- LuGaSn (Imma): revPBE density of states N(E) averaged over approximately EF ± 0.2 eV 0.516 states/eV per atom
- GaAlNAs (P3m1): RPBE density of states N(E) averaged over approximately EF ± 0.2 eV 0.138 states/eV per atom
- Mn2Ir4HgGe (R-3m), (0001) in-plane biaxial strain of -1.5%: DFT-PBEsol density of states N(E) averaged over approximately EF ± 0.2 eV 0.580 states/eV per atom, spin polarization near EF 85.99 %, largest on-site spin moment 3.389 μB
- Y2CrCoO6 (P-6m2): DFT-PBE density of states N(E) averaged over approximately EF ± 0.2 eV 0.621 states/eV per atom, spin polarization near EF -4.64 %, largest on-site spin moment 2.708 μB
- PtRh2Al3 (Cmmm): WC density of states N(E) averaged over approximately EF ± 0.2 eV 0.263 states/eV per atom
- Ir7Pt (Cmmm), (010) in-plane biaxial strain of +1.2%: rSCAN density of states N(E) averaged over approximately EF ± 0.2 eV 1.021 states/eV per atom
- Ca2CdZnS4 (P4/mmm): LDA (VWN) (remark: doubtful) density of states N(E) averaged over approximately EF ± 0.2 eV 0.073 states/eV per atom
- NbTaMo2 (P4/mmm): DFT-PBEsol density of states N(E) averaged over approximately EF ± 0.2 eV 0.587 states/eV per atom, Fermi velocity averaged over the Fermi surface 7.380 10⁵ m/s, polarization-averaged intraband plasma energy 8.121 eV, basal-plane Drude plasma energy ħω_p 8.122 eV, ħω_p,c 8.121 eV, ⟨ρλ⟩ (orientational average) 6.601 10⁻¹⁶ Ω m²
- PtPdSi4 (R-3m): DFT-PBE density of states N(E) averaged over approximately EF ± 0.2 eV 0.458 states/eV per atom
- Mn3Ni3Sn2 (Amm2): vdW-DF-C09 density of states N(E) averaged over approximately EF ± 0.2 eV 0.900 states/eV per atom, spin polarization near EF -6.94 %, largest on-site spin moment 2.188 μB
- ZrNb2N3 (P-3m1), cell parameters taken from TaNb2N3: DFT-PBE density of states N(E) averaged over approximately EF ± 0.2 eV 0.428 states/eV per atom
- Nb2Se5 (I4/mmm), at 6 GPa: AM05 density of states N(E) averaged over approximately EF ± 0.2 eV 0.730 states/eV per atom
- TiNbSi2 (R-3m): DFT-PBEsol density of states N(E) averaged over approximately EF ± 0.2 eV 0.593 states/eV per atom, Fermi velocity averaged over the Fermi surface 3.584 10⁵ m/s, polarization-averaged intraband plasma energy 3.714 eV, basal-plane Drude plasma energy ħω_p 3.985 eV, ħω_p,c 3.103 eV, ⟨ρλ⟩ (orientational average) 13.90 10⁻¹⁶ Ω m²
- CuIn3 (P63/mmc): DFT-r2SCAN density of states N(E) averaged over approximately EF ± 0.2 eV 0.370 states/eV per atom
- ZrVMo2 (P2/m): DFT-PBE density of states N(E) averaged over approximately EF ± 0.2 eV 1.120 states/eV per atom, Fermi velocity averaged over the Fermi surface 3.943 10⁵ m/s
- Pt2GeSi (Pmn21), (010) in-plane biaxial strain of -0.75%: DFT-PBE (remark: doubtful: the k-mesh, or the interpolation on it, may be too coarse) density of states N(E) averaged over approximately EF ± 0.2 eV 0.247 states/eV per atom
- LiCuF2 (P4/mmm): optB88-vdW (remark: doubtful: it relaxed to a cell whose proportions differ from the given one's by over 8%) density of states N(E) averaged over approximately EF ± 0.2 eV 0.234 states/eV per atom, Fermi velocity averaged over the Fermi surface 1.952 10⁵ m/s
- Hf3Zr2N5 (C2/m), -2% uniaxial strain along [100]: DFT-r2SCAN density of states N(E) averaged over approximately EF ± 0.2 eV 0.308 states/eV per atom, strain energy Es 4.946 meV atom⁻¹, uniaxial stress (+ tensile, − compressive) -6.945 GPa
- SRO (I4/mcm), uniaxial strain ε = -1.2% along [100]: DFT-PBEsol density of states N(E) averaged over approximately EF ± 0.2 eV 0.542 states/eV per atom, spin polarization near EF -19.00 %, largest on-site spin moment 1.098 μB, strain energy Es 1.109 meV atom⁻¹, uniaxial stress (+ tensile, − compressive) -2.275 GPa; vs lab value: unstrained SrRuO3 (perovskite, Pnma): ordered moment 1.4 μB (for Ru, neutron diffraction)
- fcc copper, pressurized to 16 GPa: DFT (LDA) density of states N(E) averaged over approximately EF ± 0.2 eV 0.281 states/eV per atom, Fermi velocity averaged over the Fermi surface 11.24 10⁵ m/s
- VTaSi2 (Pmmm), at 20 GPa: DFT (LDA) density of states N(E) averaged over approximately EF ± 0.2 eV 0.599 states/eV per atom
- NbSn3S8, two-dimensional (2D) nanosheet, +1% in-plane biaxial strain: revPBE density of states N(E) averaged over approximately EF ± 0.2 eV 0.367 states/eV per atom
- SrNbO3 (P4/mbm), cell parameters taken from SrRuO3: DFT (LDA) density of states N(E) averaged over approximately EF ± 0.2 eV 0.229 states/eV per atom
- CoTe2, sheet, -1% biaxial strain in its plane: DFT-PBE density of states N(E) averaged over approximately EF ± 0.2 eV 0.607 states/eV per atom, strain energy Es 1.912 meV atom⁻¹, average in-plane stress (tensile positive) -0.751 N/m
- LaB2C2 (P4/mbm), +0.5% uniaxial strain along [110]: DFT-PBEsol density of states N(E) averaged over approximately EF ± 0.2 eV 0.195 states/eV per atom, strain energy Es 0.332 meV atom⁻¹, uniaxial stress (+ tensile, − compressive) 2.076 GPa
- Li4Na2HgPb (P4/mmm): BLYP density of states N(E) averaged over approximately EF ± 0.2 eV 0.443 states/eV per atom, G_VRH 10.03 GPa, isotropic Young's modulus in the Voigt–Reuss–Hill (VRH) scheme 26.33 GPa, single-crystal elastic constant C11 50.50 GPa, single-crystal elastic constant C12 0.56 GPa, single-crystal elastic constant C13 17.25 GPa
- Mn3Ni3AsP2 (P-6), (0001)-plane biaxial strain: +2.4%, cell clamped out of plane: DFT-PBEsol density of states N(E) averaged over approximately EF ± 0.2 eV 0.725 states/eV per atom, spin polarization near EF -49.31 %, largest on-site spin moment 2.419 μB, strain energy Es 16.47 meV atom⁻¹, mean in-plane stress (negative in compression) 9.393 GPa
- VTaO4 (Cmmm), (100) in-plane biaxial strain of +0.5%: DFT-PBE density of states N(E) averaged over approximately EF ± 0.2 eV 0.532 states/eV per atom, spin polarization near EF 96.18 %, largest on-site spin moment 1.770 μB, strain energy Es 0.774 meV atom⁻¹, mean in-plane stress (negative in compression) 2.259 GPa
- yttrium monosulfide (Fm-3m), cell parameters taken from LaS: optB88-vdW density of states N(E) averaged over approximately EF ± 0.2 eV 0.593 states/eV per atom, Fermi velocity averaged over the Fermi surface 7.092 10⁵ m/s, G_VRH 18.11 GPa, isotropic Young's modulus in the Voigt–Reuss–Hill (VRH) scheme 45.74 GPa, single-crystal elastic constant C11 78.65 GPa, single-crystal elastic constant C12 8.88 GPa; vs lab value: unstrained YS (Fm-3m): shear modulus 48.88 GPa (single crystal, isotropic average of ultrasonic single-crystal elastic constants), Young's modulus 125.5 GPa (single crystal, isotropic average of ultrasonic single-crystal elastic constants), C11 250 GPa, C12 20 GPa
- SnReS4 (P3m1): DFT (LDA) density of states N(E) averaged over approximately EF ± 0.2 eV 0.493 states/eV per atom, spin polarization near EF 56.87 %, largest on-site spin moment 0.541 μB
- Bi3AlN4 (P-43m): SCAN density of states N(E) averaged over approximately EF ± 0.2 eV 0.320 states/eV per atom
- dinickel germanide (P63/mmc), pressurized to 4.5 GPa: r²SCAN+rVV10 density of states N(E) averaged over approximately EF ± 0.2 eV 0.571 states/eV per atom